Bi₃GaSe₆ [Pnma]; r²SCAN+rVV10; computed Eg (direct): 1.44 eV
SiI₄ [I4̄2m]; diffusion Monte Carlo on cohesion (with LDA's fixed nodes); DMC cohesive energy: 2.46 eV atom⁻¹ [experiment: SiI4 (Pa-3): cohesive energy = 2.18 eV per atom (heats of formation)]
NbV₄Ga₃ [P4/mmm]; DFT-r2SCAN; B0: 133 GPa
Cr6Ga2GeCN2 [Cmcm], double counting: fixed, bands: pbesol, kelvin: 600; PBEsol+DMFT at 600 K with a fixed double counting; relative DMFT spectral weight of the magnetic ions at the poorer gap edge (taken as 0 for no gap or a gap set by a wide band): 0.00 %
Cr₂SiOSe₄ [R3m]; r²SCAN+rVV10; highest magnetic moment on any atom: 2.99 μ_B; μ0M: 0.08 T; energy of the lowest non-ferromagnetic order relative to the ferromagnetic state: -3 meV per magnetic atom
mcbirneyite (Cu₃V₂O₈); r²SCANh; energy gap at the r²SCANh level: 2.51 eV; difference between the direct and fundamental band gaps (r2SCANh): 0.01 eV [experiment: band gap = 2.18 eV (powder, diffuse reflectance)]
CoPdAs [P6̄2m], double counting: fixed, bands: r2scan, kelvin: 600; r²SCAN+DMFT at 600 K with a fixed double counting, paramagnetic; gap in the paramagnetic DMFT spectral function: 0.0 eV; correlation-induced mass enhancement calculated with DMFT: 1.36; Sommerfeld coefficient γ per formula unit from DMFT: 3.2 mJ/(mol K²); largest long-lived local moment along one axis in paramagnetic DMFT: 0.14 μ_B; largest instantaneous local magnetic moment along one axis from DMFT: 1.40 μ_B
alpha-MgH₂; diffusion Monte Carlo on cohesion (with LDA's fixed nodes); DMC cohesive energy: 2.37 eV atom⁻¹ [experiment: cohesive energy = 658.3 kJ/mol (298 K)]
Gd₂Hf₂O₇ [Fd3̄m]; DFT-r2SCAN; formation energy: -3.8 eV atom⁻¹
SrMnGeO₅ [P3̄m1]; r²SCAN+U; net magnetization: 0.0 Bohr magnetons per atom
SrCa₂BiN [P4/mmm]; DFT-r2SCAN; average volume per atom: 25 Å³/atom
TlVF₃ [P6₃/mmc]; DFT-r2SCAN; computed bandgap: 1.3 eV
Sr₂CoRh [R3m]; DFT-PBEsol; B0: 31 GPa
MgMnScO4 [Cm]; r²SCAN+U; mass per unit volume: 3.95 g/cm3; energy above the convex hull of competing phases: 41 meV atom⁻¹
LiCo₅Mn₆Si₁₂N₂₄ [P1]; DFT-r2SCAN; average volume per atom: 10 Å³/atom
Zn₆TcO₈ [Fm3̄m]; DFT-HSE06; computed bandgap: 2.5 eV